Simulation summary

In the lab, LaAl3 (P63/mmc) shows a formation enthalpy of -176 kJ/mol (powder, direct calorimetry). r2SCAN+rVV10 gives Ni3Sn-type LaAl₃ (space group P6₃/mmc, #194) a formation energy of -0.48 eV per atom.
DFT-PBEsol predicts that Dy2S3 (space group Pnma) has a formation energy of -2.16 eV per atom.
Experiment gives Ni3P (I-4) a formation enthalpy of -50.2 kcal/mol (298 K). r2SCAN+D4 gives tetragonal Ni₃P a formation energy of -0.46 eV per atom.
Experiment gives Ni2MnSn (Fm-3m) a formation enthalpy of -119 kJ/mol, or -0.308 eV per atom (give or take 0.03, by high-temperature direct reaction calorimetry). DFT-r2SCAN gives L21 Ni₂MnSn a formation energy of -0.24 eV per atom.
As measured, NaSb (P21/c) has a formation enthalpy of -66.2 kJ/mol. vdW-DF3-opt2 predicts that NaSb (space group P21/c) has a formation energy of -0.34 eV per atom.
rVV10 gives wurtzite-stannite Cu₂CdSiS₄ a formation energy of -0.55 eV per atom.
PBE0 predicts that perovskite RbCoF₃ has a formation energy of -2.70 eV per atom.
Experimentally, KBH4 (Fm-3m) has a formation enthalpy of -220 kJ/mol. HSEsol predicts that KBH₄ (space group P4₂/nmc, #137) has a formation energy of -0.43 eV per atom.
revTPSS predicts that KNb3O8 (space group Cmcm) has a formation energy of -2.59 eV per atom.
In the lab, Li2B4O7 (I41cd) shows a formation enthalpy of -804 kcal/mol, or -2.68 eV/atom (298 K). vdW-DF3-opt2 predicts that Li2B4O7 (space group I41cd) has a formation energy of -2.56 eV per atom.
DFT (LDA) predicts that Ba₂V₂Te₂O₁₁ (space group P2₁/m, #11) has a formation energy of -2.44 eV per atom.
BLYP predicts that half-Heusler YPtSb has a formation energy of -1.25 eV per atom.
Measurements on ScB2 (P6/mmm) find a formation enthalpy of -307 kJ/mol (298 K, solute-solvent drop calorimetry). PET-OMat (a learned potential that was trained on PBE), at its own relaxed structure and not DFT's predicts that AlB2-type ScB₂ has a formation energy of -0.83 eV per atom.
As measured, CrH (P63/mmc) has a formation enthalpy of -6 kJ/mol, or -0.031 eV/atom (298 to 423 K). vdW-DF3-opt2 predicts that hexagonal CrH has a formation energy of -0.03 eV per atom.
LAK gives Sc₃CrO₆ (space group R-3, #148) a formation energy of -3.53 eV per atom.
In experiments on Pd2Si (P-62m), the formation enthalpy is -240.2 kJ/mol. DFT-r2SCAN gives hexagonal Pd₂Si a formation energy of -0.68 eV per atom.
optB88-vdW gives α-BiB3O6 (space group C2) a formation energy of -2.32 eV per atom.
BEEF-vdW, with its ensemble's spread gives CeRh₃ (space group Pm-3m, #221) a formation energy of -0.63 eV per atom.
Experimentally, EuO (Fm-3m) has a formation enthalpy of -607.92 kJ/mol, or -3.1503 eV/atom (298 K). HSEsol predicts that rock-salt EuO has a formation energy of -2.86 eV per atom.
r2SCAN+D3 gives defect chalcopyrite HgIn₂Te₄ a formation energy of -0.39 eV per atom.
BLYP gives tetragonal Na₃SbS₄ a formation energy of -0.83 eV per atom.
HSEsol predicts that AsSeI (space group P2₁/c, #14) has a formation energy of -0.19 eV per atom.
LAK predicts that Hg₃Se₂Br₂ (space group C2/m, #12) has a formation energy of -0.33 eV per atom.
In the lab, Tl2O (R-3m) shows a formation enthalpy of -42.7 kcal/mol, or -0.617 eV/atom (298 K). DFT-PBEsol gives Tl₂O (space group R-3m, #166) a formation energy of -0.56 eV per atom.